Calculated properties

As measured, CrCl2 (Pnnm) has a = 5.957, b = 6.621, c = 3.48 Å (diffraction, on the paper's own axes).
Task: estimate the rVV10 result for CrCl2 (space group Pnnm).
Answer: lattice constant a 5.894 Å, unit-cell edge length b 6.621 Å and lattice parameter c 3.440 Å

In experiments on SnSe2 (P-3m1), the volume is 25.64 Å³/atom (diffraction).
Q: What does MACE-MPA-0 (a learned potential that was trained on PBE), at its own relaxed structure and not DFT's give for 1T-SnSe2?
A: The volume per atom is 28.6 Å3/atom.

Experimentally, LaNi5 (P6/mmm) has a bulk modulus of 127 GPa (hexagonal).
Q: What does BLYP give for CaCu5-type LaNi5?
A: The bulk modulus B is 119 GPa.

In the lab, LaSe (Fm-3m) shows a = 6.066 Å (NaCl type).
Q: What does LAK give for rocksalt LaSe (space group No. 225)?
A: The lattice constant a is 6.199 Å.

Task: estimate the r2SCAN+U result for Ba3NiSb2O9 (space group P63mc) (remark: in its own antiferromagnetic order).
Answer: total magnetic moment per atom 0.00 μB/atom

As measured, Pd (Fm-3m) has a longitudinal speed of sound of 4.68 km/s, a transverse speed of sound of 1900 m/s (fcc) and a Debye temperature of 274 K (fcc).
Task: estimate the OFR2 result for Pd.
Answer: longitudinal sound velocity 4.66 km/s, transverse sound velocity vt 2.04 km/s and θD 276 K

In the lab, LiCl (Fm-3m) shows a static permittivity of 12 (NaCl type, infrared reflectivity oscillator fit).
Q: What does PBE+D3 give for rock-salt LiCl (space group Fm-3m)?
A: The static dielectric constant is 11.1.

Measurements on Co2FeGa (Fm-3m) find a formation enthalpy of -103 kJ/mol (give or take 0.027, at 298 K, by direct synthesis calorimetry).
Task: estimate the B3LYP result for L21 Co2FeGa.
Answer: heat of formation -0.18 eV/atom

Task: estimate the vdW-DF-cx result for B2 TiCo (space group Pm-3m).
Answer: Ti spin moment 0.00 μB and Co spin moment 0.79 μB

As measured, Eu1 K2 Se5 Si1 (P21/c) has a band gap of 2.0 eV (monoclinic).
Task: estimate the r2SCANh result for Eu1 K2 Se5 Si1 (space group No. 14) (cell and ions relaxed in r2SCAN+rVV10).
Answer: computed energy gap 1.29 eV

Task: estimate the rVV10 result for Ba2 Ga1 Se4 (space group No. 14).
Answer: heat of formation -1.45 eV/atom

Measurements on Ba2 Eu1 O6 Sb1 (Fm-3m) find a volume of 15.29 Å³/atom (diffraction).
Q: What does revPBE+D3 give for Ba2 Eu1 O6 Sb1 (space group No. 225)?
A: The volume per atom is 15.6 Å3/atom.

Experimentally, Ta2Al (P42/mnm) has a formation enthalpy of -34.2 kJ/mol (298 K, Knudsen effusion mass spectrometry).
Q: What does revPBE+D3 give for sigma-phase Ta2Al?
A: The heat of formation is -0.27 eV/atom.

When Pb1 Se2 Ta1 (P-6m2) is measured, a = 3.44, c = 9.35 Å (diffraction).
Task: estimate the AM05 result for Pb1 Se2 Ta1 (space group No. 187).
Answer: lattice constant a 3.426 Å and lattice parameter c 9.358 Å

Task: estimate the r2SCANh result for Au1 Cl4 Rb1 (space group No. 15).
Answer: computed minimum direct band gap 3.04 eV

Experimentally, Ag1 Bi1 P2 S6 (P-1) has a volume of 21.67 Å³/atom (293 K, diffraction).
Q: What does LDA give for Ag1 Bi1 P2 S6 (space group No. 2)?
A: The volume per atom is 20.7 Å3/atom.

When BaO (Fm-3m) is measured, the shear modulus is 36.7 GPa (rock salt, 280 K, adiabatic, Hill average of single-crystal constants, ultrasonic pulse), the Poisson's ratio is 0.282 (rock salt, 280 K, adiabatic, Hill average of single-crystal constants, ultrasonic pulse), the C11 is 125.7 GPa (single crystal, 293 K, ultrasonic) and the C12 is 48.1 GPa (single crystal, 293 K, ultrasonic).
Q: What does revTPSS give for rocksalt BaO?
A: The shear modulus (isotropic average) is 36.0 GPa, the polycrystalline Young's modulus E is 92.8 GPa, the isotropic transverse contraction ratio is 0.289, the second-order elastic constant C11 is 129 GPa, the second-order elastic constant C12 is 45.6 GPa and the second-order elastic constant C13 is 45.6 GPa.

Experiment gives CuGaSe2 (I-42d) a bulk modulus of 71 GPa (chalcopyrite).
Task: estimate the LAK result for chalcopyrite CuGaSe2 (space group I-42d).
Answer: bulk modulus B 64 GPa

In experiments on Br2 Zn1 (I41/acd), the formation enthalpy is -328.7 kJ/mol, or -1.136 eV/atom (298 K).
Q: What does MACE-MPA-0 (a learned potential that was trained on PBE), at its own relaxed structure and not DFT's give for Br2 Zn1 (space group No. 142)?
A: The heat of formation is -0.91 eV/atom.

Experimentally, EuTiO3 (Pm-3m) has a Young's modulus of 280 GPa (from the resonant ultrasound elastic moduli of Li et al.), a C11 of 307.2 GPa (cubic perovskite, single crystal, 288 K, resonant ultrasound spectroscopy) and a C12 of 107.1 GPa (at 288 K, by resonant ultrasound spectroscopy, on a single crystal).
Q: What does r2SCAN+D3 give for cubic EuTiO3?
A: The shear modulus (isotropic average) is 117 GPa, the polycrystalline Young's modulus E is 294 GPa, the isotropic transverse contraction ratio is 0.255, the second-order elastic constant C11 is 377 GPa, the second-order elastic constant C12 is 112 GPa and the second-order elastic constant C13 is 112 GPa.

Q: What does vdW-DF3-opt2 give for Co2 Na7 O6 (space group No. 15)?
A: The computed energy gap is 0.00 eV.

Task: estimate the r2SCAN result for O5 P1 Rb1 Ti1 (space group No. 33).
Answer: heat of formation -2.85 eV/atom

Q: What does r2SCANh give for tetragonal γ-LiAlO2?
A: The computed minimum direct band gap is 6.42 eV.

In experiments on Na2 S6 Sn2 Zn1 (Fdd2), the band gap is 2.71 eV (orthorhombic).
Task: estimate the HSE06 result for Na2 S6 Sn2 Zn1 (space group No. 43).
Answer: computed minimum direct band gap 2.89 eV